Calculated properties

## monoclinic Mg3HgO4 (C2/m)
DFT-HSE06 results
calculated energy gap: 2.34 eV

## InAl3N2As2 (Cm), on the lattice of GaAl3N2As2
rVV10 results
calculated energy gap: 0.00 eV

## monoclinic Na2YScSe3S (Pm)
DFT-HSE06 results
calculated energy gap: 2.51 eV

## tetragonal YTi2Rh3 (P4/mmm)
r2SCAN+SOC results
calculated energy gap: 0.00 eV

## YAt3 (Cmcm)
r2SCAN+rVV10 results
calculated energy gap: 1.59 eV

## trigonal Pb5S4Te (P3m1)
GW (G₀W₀@r2SCAN) results
calculated energy gap: 1.26 eV

## CuInTe2 (I-42d), +3.6% shear strain between [110] and [001]
DFT-r2SCAN results
calculated energy gap: 0.35 eV
observed: unstrained CuInTe2 (I-42d): band gap = 1.06 eV

## tetragonal Ti3ReNi2 (P4/mmm)
DFT-HSE06 results
calculated energy gap: 0.00 eV

## t-elemental selenium, -0.75% biaxial strain parallel to (10-10)
DFT (LDA) results
calculated energy gap: 1.24 eV
observed: unstrained Se (hexagonal selenium, P3121): band gap = 1.8 eV (quoted experimental value)

## monoclinic Pb2BiNbO6 (C2/m), constrained to the Ba2BiNbO6 lattice
DFT-PBEsol results
calculated energy gap: 1.77 eV

## orthorhombic Cd2ZnSSe2 (Imm2)
HISS+SOC results
calculated energy gap: 2.13 eV

## tetragonal Sr3Al2O6 (tristrontium aluminate) (I4/mmm)
DFT-HSE06 results
calculated energy gap: 3.61 eV
observed: Sr3Al2O6 (Pa-3): band gap = 6.3 eV

## tetragonal Be4CdS5 (I-4m2)
PBEsol0 results
calculated energy gap: 4.42 eV

## rhombohedral Ga4SiGe3O14 (R-3m)
DD-r2SCANH+SOC results
calculated energy gap: 3.80 eV

## monoclinic Mo3Pt (P2/m)
HSEsol results
calculated energy gap: 0.00 eV
observed: Mo3Pt (phase not stated): band gap = 0 eV (a metal, no gap)

## SrTiF5 (C2/c)
DFT-r2SCAN results
calculated energy gap: 0.93 eV

## MgPb2Sn2Se5 (Imm2)
WC results
calculated energy gap: 0.00 eV

## orthorhombic Ir6Cd3Al2Ga (Cmmm)
DFT-HSE06 results
calculated energy gap: 0.00 eV

## orthorhombic In3SbP3As (Amm2), constrained to the In3GaP3As lattice
DFT-PBEsol results
calculated energy gap: 0.00 eV

## orthorhombic Ba2PbF6 (Immm), -0.8% biaxial strain parallel to (010)
MS-B86bl results
calculated energy gap: 5.36 eV

## orthorhombic copper germanium selenide, -1% biaxial strain parallel to (010)
HSE12s results
remark: doubtful
calculated energy gap: 0.35 eV
observed: unstrained Cu2GeSe3 (Imm2): band gap = 0.78 eV

## gamma-germanium(IV) nitride (Fd-3m), +3% [111] uniaxial strain, lateral dimensions fixed
DFT-HSE06 results
calculated energy gap: 2.96 eV

## orthorhombic Cu5Ga (Cmmm), -1% biaxial strain parallel to (001)
DFT-PBEsol results
calculated energy gap: 0.00 eV

## Be2Ta (P6/mmm)
DFT-HSE06 results
calculated energy gap: 0.00 eV

## tetragonal SrCa2LaIr (P4/mmm)
DFT (LDA) results
calculated energy gap: 0.00 eV

## pyrochlore scandium pyrosilicate (Fd-3m), 8 GPa
vdW-DF results
calculated energy gap: 3.82 eV

## trigonal Cs2AgRhH6 (P-3m1)
evGW0@r2SCAN results
calculated energy gap: 4.70 eV

## orthorhombic CsRbMgCdP2 (Pmm2)
DFT-HSE06 results
calculated energy gap: 1.55 eV

## orthorhombic V5Al (Cmmm), constrained to the Nb5Al lattice
vdW-DF-cx results
calculated energy gap: 0.00 eV

## Mg2CdZnO4 (R-3m), at 5 GPa
r2SCANh results
calculated energy gap: 3.40 eV

## HfCuSiP (P4/nmm)
HISS+SOC results
calculated energy gap: 0.00 eV

## rhombohedral InGaAl2N4 (R-3m), ε_biax = +2% in the (0001) plane, all other strains zero
RS-DDH results
calculated energy gap: 3.04 eV